DFT results

HfZrTiN3 in P3m1 by DFT-LDA => average volume per atom 10.7 Å3/atom
rutile-type SiO2 by GW (G0W0 from PBE) => calculated E_gap 8.57 eV; vs expt.: optical gap = 8.75 eV (single crystal, 290 K, optical absorption threshold)
MoRuSi in F-43m by MACE-MPA-0 (machine-learned potential) => average volume per atom 16.6 Å3/atom
La2Tm2NiO7 in C2/m by PBE+U => average volume per atom 14.0 Å3/atom
In2NAs in P-4m2 by GGA-PBE => average volume per atom 22.1 Å3/atom
CoPdSi2 in P21, -0.8% biaxial strain in the (001) plane by PET-OMat-S (machine-learned potential) => average volume per atom 12.5 Å3/atom
ZrNbMo2N4 in P2/m, -1.5% isotropic strain within the (001) plane by GGA-PBE => DOS near EF (about ±0.2 eV) 0.308 states/eV per atom
Ga5PAs4 in R3m by PET-MAD-S 1.6 (machine-learned potential) (remark: without LO-TO splitting) => highest-frequency Γ mode without LO–TO splitting 356 cm-1
Ti8Si5Ge3 in Cm, at 8 GPa by revTPSS => DOS near EF (about ±0.4 eV) 0.523 states/eV per atom
WGe in Pmma by GGA-PBE => heat of formation 0.51 eV/atom
TiSiO4 in P-3m1 by rigid-ion Morse (force field) => average volume per atom 20.0 Å3/atom
NbAs in I4_1md by GGA-PBE (remark: doubtful) => elastic tensor component C44 61.23 GPa, νH 0.302, longitudinal sound velocity vl (polycrystalline) 5.745 km/s, aggregate shear-wave velocity VS 3.062 km/s, θD from elastic constants 390.5 K; vs expt.: Debye temperature = 450 K (Weyl semimetal phase, single crystal, calorimetric, thermal relaxation calorimetry)
TiWN in Cm, -1.5% isotropic strain within the (001) plane by r2SCAN meta-GGA => DOS near EF (about ±0.2 eV) 0.329 states/eV per atom, strain energy 8.428 meV atom⁻¹, mean biaxial stress (tension positive) -7.520 GPa
CdRuPAs in R3m by r2SCAN meta-GGA => DOS near EF (about ±0.2 eV) 0.683 states/eV per atom, mean Fermi speed 4.281 10⁵ m/s
CuSiSb2 in P4/mmm by PW91+SOC => DOS near EF (about ±0.2 eV) 0.518 states/eV per atom
ScInN2 in P4/mmm, uniaxial [001] strain of +0.75% by PET-OMat-S+D3(BJ) (machine-learned potential) (remark: without LO-TO splitting) => highest-frequency Γ mode without LO–TO splitting 506 cm-1
LaAlO3 in Imma, -3% isotropic strain within the (001) plane by PBE+D3 => calculated E_gap 3.55 eV; vs expt.: unstrained LaAlO3 (amorphous): band gap = 5.6 eV
TiTaSi4 in C2/m, +1% (001) biaxial strain, out-of-plane dimension fixed by GGA-PBEsol => calculated E_gap 0.00 eV
Sc2GaAlN4 in R3m, at 6 GPa by PET-OMat-S (machine-learned potential) => average volume per atom 10.0 Å3/atom
Ta3Mo in P4/mmm, -2.25% (001) biaxial strain, out-of-plane dimension fixed by GGA-PBEsol => calculated E_gap 0.00 eV
NbO2 in C2/m by AM05 => DOS near EF (about ±0.4 eV) 0.308 states/eV per atom
TiV in R-3m by MEAM (force field) => θD from elastic constants 296.5 K; vs expt.: TiV (alloy, Im-3m): Debye temperature = 262 K (calorimetric, low-temperature specific heat)
BaTe3 in P-42_1m, uniaxial [100] strain of -1.2% by GGA-PBEsol (remark: doubtful) => ⟨dNN⟩ 3.133 angstrom, min. Te–1NN distance 2.990 angstrom
Al5PAs4 in R3m by GFN1-xTB (tight binding) => average volume per atom 21.6 Å3/atom
MgS in F-43m by GGA-PBEsol => isotropic shear modulus μ (Hill approximation) 18.33 GPa, VRH Young's modulus 49.79 GPa, relative energy (rocksalt phase = 0) 78.70 meV atom⁻¹, νH 0.358, longitudinal sound velocity vl (polycrystalline) 6.319 km/s
MnCoO2 in I41/amd by MACE-MPA-0 (machine-learned potential) => average volume per atom 11.0 Å3/atom
TiW2Si2C5 in R3m by GGA-PBE => DOS near EF (about ±0.2 eV) 0.421 states/eV per atom
SiGe in C2/c, at 2 GPa by HSE06@PBE => calculated E_gap 1.03 eV; vs expt.: Si0.5Ge0.5 (alloy, amorphous): optical gap = 1.45 eV (film, hydrogenated a-Si,Ge:H, about 50 at.% Ge, glow discharge, Tauc plot)
SnMoO5 in P2_1/m, +1.6% (001) biaxial strain, out-of-plane dimension fixed by rev-vdW-DF2 => ⟨dNN⟩ 1.890 angstrom, min. Mo–1NN distance 1.689 angstrom, d_max from Mo to its first coordination shell 2.052 angstrom
TaSiCSn in Pmm2, -1.6% biaxial strain in the (001) plane by GGA-PBEsol => lattice constant a 2.920 angstrom, b-axis length 2.997 angstrom, lattice constant c 7.368 angstrom, theoretical density 8.748 g cm⁻³, ⟨dNN⟩ 2.126 angstrom, min. Sn–1NN distance 2.160 angstrom
Pd3AuSn2 in P-3m1, +2% uniaxial deformation along [1-100], cell otherwise fixed by GGA-PBE => DOS near EF (about ±0.2 eV) 0.355 states/eV per atom
TiGeO4 in Pmmm, uniaxial [100] strain of +2% by rigid-ion Morse (force field) => average volume per atom 10.0 Å3/atom